Simulation summary

TiSnPt2S8 in C2/m
functional: MACE-MPA-0 (machine-learned potential)
compression modulus: 42 GPa

PrFe2GaBi in I4mm
functional: SevenNet-l3i5 (machine-learned potential)
remark: doubtful: it relaxed to a cell whose proportions differ from the given one's by over 8%
heat of formation: -0.1 eV per atom

Pt2In3Ga in P-4m2
functional: DFT-LDA
V/N: 20 Å³/atom

GdLaNi4 in F-43m
functional: DFT (PBEsol)
magnetic moment: 1.2 Bohr magnetons per atom

BIn5N6 in Pmm2
functional: B3LYP
calculated band gap E_g: 0.9 eV

TaNbV2O10 in Amm2, +3% biaxial strain in the (001) plane
functional: LDA+U
calculated E_g (direct): 1.837 eV

FeNiO8W2 in C2/m
functional: PBE+U
maximum atom-resolved spin moment: 3.750 μB

LuTaSe4 in P-4m2
functional: SevenNet-0 (machine-learned potential)
heat of formation: -1.0 eV per atom

θ-CuGa2 in P4/mmm, biaxial ε_∥ = -1.5%, (001) plane
functional: r2SCAN meta-GGA
DOS near E_F (about ±0.2 eV): 0.238 states/eV per atom
Fermi-surface average of v_F: 11.38 10⁵ m/s
strain-induced change in total energy: 3.915 meV per atom
average in-plane stress (tensile positive): -2.705 GPa

CGe5Si5Sn in Cm
functional: DFT (PBEsol)
heat of formation: 0.1 eV per atom

NbPtSe4 in P21/m
functional: r2SCAN meta-GGA
calculated band gap E_g: 0.0 eV

BrSbSn2 in P-6m2
functional: DFT (PBEsol)
C44: 21.01 GPa
Poisson's ratio (Hill): 0.324
v_L (polycrystal): 3.151 km/s
transverse sound velocity v_t of the polycrystalline aggregate: 1.609 km/s
Θ_D (elastic): 171.2 K

alpha-Mg, biaxial ε_∥ = -1.5%, (10-10) plane
functional: PBE+D3(BJ)
V/N: 21 Å³/atom
measured: unstrained Mg (P63/mmc): volume = 23.24 Å³/atom (diffraction)

CdPbSSe in R3m, biaxial ε_∥ = +1%, (11-20) plane
functional: PBE0@PBE
calculated E_g (direct): 1.949 eV

In6SSe5, 2D slab, uniaxially strained by +2% along a shortest lattice vector
functional: r²SCAN+D3(BJ)
remark: doubtful
harmonic mean of the directional hole effective masses: 4.257 m_e

NbMoPt4Si6 in Pm, -1.5% uniaxial strain along [010], other dimensions held
functional: DFT (PBEsol)
DOS near E_F (about ±0.4 eV): 0.221 states/eV per atom
strain-induced change in total energy: 3.258 meV per atom
uniaxial stress (tension positive): -4.711 GPa

AgNi2Sn in Fm-3m, +2.4% equibiaxial strain in (111), other strain components zero
functional: DFT (PBE)
Fermi-level density of states: 0.627 states/eV per atom
Fermi-surface average of v_F: 5.749 10⁵ m/s
strain-induced change in total energy: 14.96 meV per atom
average in-plane stress (tensile positive): 6.417 GPa

C3Ge2Pb3Sn2 in R3m
functional: AM05
DOS near E_F (about ±0.2 eV): 0.249 states/eV per atom

AgB4Rh3 in Pmm2, uniaxial [001] strain of +0.5%
functional: DFT (PBE)
a-axis lattice constant: 3.593 Å
b-axis lattice constant: 3.759 Å
c: 6.340 Å
crystallographic density D_x: 8.917 g/cm^3
mean NN distance: 2.070 Å
distance from silver to the closest atom in its first coordination shell: 2.365 Å

rutile GeO2 in P42/mnm, +1.5% shear strain between [110] and [001]
functional: HSEsol
calculated band gap E_g: 3.0 eV
measured: unstrained GeO2 (rutile, P42/mnm): band gap = 4.68 eV (10 K, optical absorption)

PdTe in P42/m
functional: DFT (PBEsol)
crystallographic density D_x: 8.219 g/cm^3
mean NN distance: 2.597 Å
a-axis lattice constant: 7.146 Å
c: 7.408 Å
mean distance between the tellurium site and the 4 closest atoms: 2.607 Å
measured: PdTe (kotulskite, nickeline type, P63/mmc): density = 9.18 g/cm³

ordered Ga0.5Al0.5BN2 in Cm, +2.4% equibiaxial strain in (001), other strain components zero
functional: DFT (PBEsol)
m_e*: 0.62 m_e

BaPbSn2F8, sheet, -1.5% biaxial strain in its plane
functional: DFT (PBE)
valence band maximum below the vacuum level: 6.0 eV

HfGeN2 in P4/nmm
functional: DFT-LDA
remark: doubtful: it includes the strain energy of another functional's geometry
heat of formation: -1.2 eV per atom